Simulation summary

TiVIn [I4mm] was studied in r2SCAN, where its volume per atom equals 17.6 Å³ per atom.

Ce substituting for La (Ce_La) in La2Rh2In [#127] (1 out of 12) was studied in r2SCAN+SOC, where its density of states N(E) averaged over approximately EF ± 0.4 eV equals 0.654 states/eV per atom.

Within HISS+SOC, the (100) surface plane of HfNiGe2 [#129] (3.8 Å thin film) is found to have a WF of 4.66 eV.

Within rev-vdW-DF2, Ga substituting for Ge (Ga_Ge) in CuGePS [#160] (1 out of 13) is found to have a density of states N(E) averaged over approximately EF ± 0.4 eV of 0.179 states/eV per atom.

W2SnS5Te [Cm] was studied in HSE06, where its theoretical lowest direct bandgap equals 1.183 eV.

The (10-10) surface plane of Sc3CoIn3Ge2 [#189] (18.2 Å thin film) was studied in r2SCAN, where its WF equals 3.77 eV.

Within PBEsol, a neutral Al-on-Ga antisite (site 1 of 3) in InGa3AlSb5 [P1] (30-atom cell, from the pure elements) is found to have a formation energy of -0.02 eV.

A neutral Ge vacancy in NbRu3Ge2 [P4/mmm] (24-atom cell) was studied in LAK, where its density of states N(E) averaged over approximately EF ± 0.4 eV equals 0.525 states/eV per atom.

Within SevenNet-0 (machine-learned potential), La4Ni6Pt2SiGe7 [#121] is found to have a volume per atom of 17.8 Å³ per atom.

MgCdCu3Ga [#186] was studied in HSE06 (remark: doubtful: it includes the strain energy of another functional's geometry), where its mixing energy relative to Mg2Cu3Ga and Cd2Cu3Ga in the P63/mmc structure equals -19.31 meV atom⁻¹.

Within rVV10, a neutral F interstitial in TiMo3Te8 [Pmm2] (24-atom cell, from the pure elements) is found to have a formation energy of -2.17 eV.

Within HSE06+D3(BJ), Si substituting for Ga (Si_Ga) (site 2 of 4) in δ-gallium selenide (1 out of 24) (remark: doubtful) is found to have a theoretical largest Eg near the Fermi energy of 1.536 eV. In the lab, GaSe (P63mc) shows a band gap of 3.0 eV (film, 2 layers, 77 K, scanning tunnelling spectroscopy).

Y substituting for Gd (Y_Gd) in L21 GdPd2In (1 out of 8) was studied in PET-OMat-S (machine-learned potential), where its substitution energy equals -0.18 eV.

Within MS-PBEl, Sn substituting for Si (site 2 of 4) in RuSi4P4 [P1] (1 in 16) is found to have a theoretical largest Eg near the Fermi energy of 1.690 eV and a theoretical E_LUMO − E_HOMO of 1.690 eV. In experiments on undoped RuSi4P4 (P1), the optical gap is 1.9 eV (at an unstated temperature, by diffuse reflectance).

The (100) surface of Ta5Mo [C2/m] (19.6 Å film) was studied in r2SCAN, where its WF equals 3.80 eV.

The (110) surface of Y3Co2Ni [P4/mmm] (7.0 Å film) was studied in HSE12s (remark: doubtful: it includes the strain energy of another functional's geometry), where its surface energy equals 1.31 J m⁻².